Within DFT (PBE), the (100) surface of MnP-type CrP [Pnma] (10.7 Å film) (remark: doubtful) is found to have a net magnetic moment μ of 0.01 Bohr magnetons per atom.
tetragonal hafnium(IV) oxide [P4₂/nmc, tetragonal] was studied in GLLB-SC, where its computed E_gap equals 7.82 eV. When HfO2 (phase not stated) is measured, the band gap is 5.8 eV (approximate value).
Within DFT (PBEsol), a (111) film of Na2S (about 11 Å thick) is found to have a conduction band minimum below the vacuum level of 1.66 eV.
Within DFT (PBEsol), the (101̄1) surface of 3R-calcium disilicide (t_film = 6.5 Å) is found to have a workfunction of 3.98 eV.
hexagonal lanthanum oxysulphide [P3̄m1, trigonal] was studied in r2SCAN meta-GGA, where its E_form equals -3.52 eV atom⁻¹. Experimentally, it has a formation enthalpy of -1724 kJ/mol (powder, average of compiled experimental values).
Within SevenNet-l3i5 (machine-learned potential), cubic ordered ZnTe₀.₇₅S₀.₂₅ [P4̄3m, cubic] is found to have an E_form of -0.52 eV atom⁻¹.
Within DFT-LDA, As on the Se site in β-gallium monoselenide [P6₃/mmc, hexagonal] (site fraction 1/16) (remark: doubtful) is found to have a total spin magnetic moment of the cell of 0.000 μB and a largest local spin magnetic moment μ_spin of 0.000 μB.
Within DFT (PBEsol), cubic SnZn₃Te₄ [Pm3̄m, cubic] (remark: doubtful: the cell and its end members may not have kept one structure) is found to have a ΔE_mix vs. Fm3̄m SnTe and Fm3̄m ZnTe of 28.81 meV atom⁻¹.
Within PET-OMat-S+D3(BJ) (machine-learned potential), hexagonal YLaCl₆ [P6̄, hexagonal] (remark: doubtful: the cell and its end members may not have kept one structure) is found to have a ΔE_mix vs. P63/m LaCl₃ and P63/m YCl₃ of 10.50 meV atom⁻¹.
hexagonal Al₅W [P6₃22, hexagonal] was studied in DFT (PBEsol), where its cell parameter a equals 4.874 angstrom and its c-axis lattice parameter equals 8.820 angstrom.
Within DFT (PBEsol), rock salt scandium monocarbide [Fm3̄m, cubic] is found to have a density of states within about 0.4 eV of the Fermi energy of 0.705 states/eV per atom.
A neutral vacant Se site (site 2 of 2) in tetragonal Li₂NaKSe₂ [P4mm, tetragonal] (supercell size: 24 atoms, reference: pure elements) was studied in DFT (PBE), where its E_form equals 4.18 eV.
Within DFT (PBE), the (010) surface of monoclinic AlAuAsBr [Cc, monoclinic] (t_film = 9.1 Å) is found to have a conduction band minimum below the vacuum level of 3.59 eV.
Within DFT (PBEsol), orthorhombic CdBaNa₂Sb₂ [Pmc2₁, orthorhombic] (remark: doubtful: the gap is so narrow that the bands may be crossed or inverted) is found to have a computed E_gap of 0.04 eV.
Within DFT (PBE), tetragonal ZrHfGe₂O₈ [I4̄m2, tetragonal] (remark: doubtful) is found to have a computed E_gap of 3.98 eV.
Within DFT (PBEsol), ZrN [P63/mmc] is found to have an E_form of -1.92 eV atom⁻¹. When ZrN (Fm-3m) is measured, the formation enthalpy is -365.5 kJ/mol (298 K).